[r2SCAN+U+rVV10] RbAgMoCl6 [P312]: theoretical smallest direct gap = 0.29 eV
[HSE06] Sc4SeS5 [C2/m]: theoretical smallest direct gap = 0.99 eV, theoretical E_g^SOC = 0.96 eV
[HSE06] LiAgHgCl4 [Imma]: theoretical smallest direct gap = 2.47 eV, theoretical E_g^SOC = 2.44 eV, theoretical smallest direct gap including spin–orbit coupling (SOC) = 2.44 eV
[HSE06] BaSeF6 [R-3m]: theoretical smallest direct gap = 5.56 eV, theoretical E_g^SOC = 5.37 eV
[HSE06] RbNiPaSe3 [Cmcm]: theoretical smallest direct gap = 1.38 eV, theoretical E_g^SOC = 1.26 eV, theoretical smallest direct gap including spin–orbit coupling (SOC) = 1.28 eV
[HSE06] TlUH2Br8 [P-1]: theoretical smallest direct gap = 2.70 eV
[HSE06] Ba2AmTiO6 [Fm-3m]: theoretical smallest direct gap = 2.78 eV
[HSE06] ScTi2Te4 [C2/m]: theoretical smallest direct gap = 0.69 eV
[HSE06] Ba3Pu4O12 [Im-3]: theoretical smallest direct gap = 2.47 eV
[r2SCAN] NaAg2AlF6 [R-3]: theoretical smallest direct gap = 3.14 eV
[HSE06] SrRu2O6 [P63/mcm]: theoretical smallest direct gap = 2.43 eV [experiment: SrRu2O6 (P-31m): band gap = 0.4 eV (single crystal, 10 K, Ru L3 RIXS)]
[HSE06] KTlIn2Cl4 [P2/m]: theoretical smallest direct gap = 2.53 eV, theoretical E_g^SOC = 2.39 eV, theoretical smallest direct gap including spin–orbit coupling (SOC) = 2.39 eV
[HSE06] Zr3TeI7 [P3m1]: theoretical smallest direct gap = 1.58 eV, theoretical E_g^SOC = 1.09 eV
[HSE06] C16H13Cl2N3S [C2/c]: theoretical smallest direct gap = 2.76 eV, theoretical E_g^SOC = 2.72 eV
[HSE06] TlLa2IO8 [C2/m]: theoretical smallest direct gap = 3.12 eV, theoretical E_g^SOC = 3.14 eV, theoretical smallest direct gap including spin–orbit coupling (SOC) = 3.14 eV
[HSE06] C10H14N2O4S [P-1]: theoretical smallest direct gap = 4.14 eV, theoretical E_g^SOC = 4.12 eV
[HSE06] KNa2Ni2O4 [P21/c]: theoretical smallest direct gap = 2.26 eV
[HSE06] Rb3PrAc2S6 [C2/m] (remark: 4f levels left out): theoretical smallest direct gap = 3.59 eV, theoretical E_g^SOC = 3.44 eV, theoretical smallest direct gap including spin–orbit coupling (SOC) = 3.54 eV
[HSE06] Ag6(TeO6)(O2) [R-3]: theoretical smallest direct gap = 0.71 eV, theoretical E_g^SOC = 0.67 eV
[HSE06] Ra2ScPaO6 [Fm-3m]: theoretical smallest direct gap = 5.40 eV, theoretical E_g^SOC = 5.04 eV, theoretical smallest direct gap including spin–orbit coupling (SOC) = 5.11 eV
[HSE06] C2H8Cl2MnN4O2 [Iba2]: theoretical smallest direct gap = 5.72 eV
[HSE06] SrCa2MoO6 [P21/c]: theoretical smallest direct gap = 4.00 eV, theoretical E_g^SOC = 3.68 eV
[HSE06] AlC4N2H4Br3 [C2/c]: theoretical smallest direct gap = 3.63 eV, theoretical E_g^SOC = 3.56 eV
[HSE06] KCuRe2O8 [P-3]: theoretical smallest direct gap = 2.55 eV, theoretical E_g^SOC = 2.46 eV, theoretical smallest direct gap including spin–orbit coupling (SOC) = 2.51 eV
[r2SCAN+rVV10] Bi2Te3 [Fmm2]: theoretical smallest direct gap = 0.65 eV, theoretical E_g^SOC = 0.14 eV [experiment: Bi2Te3 (R-3m): smallest direct gap = 0.18 eV; Bi2Te3 (tetradymite-type, R-3m): band gap = 0.13 eV (300 K)]
[HSE06] MgTe2O5 [Pbcn]: theoretical smallest direct gap = 3.37 eV, theoretical E_g^SOC = 3.32 eV, theoretical smallest direct gap including spin–orbit coupling (SOC) = 3.32 eV
[r2SCAN] CsKPoO3 [P-3m1]: theoretical smallest direct gap = 3.77 eV, theoretical E_g^SOC = 3.54 eV
[HSE06] BaCu(CO3)2 [P-1]: theoretical smallest direct gap = 4.05 eV
[r2SCAN+rVV10] KH2Br [Pmmn]: theoretical smallest direct gap = 5.56 eV
[HSE06] irarsite (IrAsS) [P213]: theoretical smallest direct gap = 2.89 eV, theoretical E_g^SOC = 2.37 eV, theoretical smallest direct gap including spin–orbit coupling (SOC) = 2.78 eV
[HSE06] Cs2MnSnO4 [I-4]: theoretical smallest direct gap = 2.62 eV, theoretical E_g^SOC = 2.62 eV
[HSE06] Tl2MnBr2Cl2 [C2/m]: theoretical smallest direct gap = 3.93 eV, theoretical E_g^SOC = 3.50 eV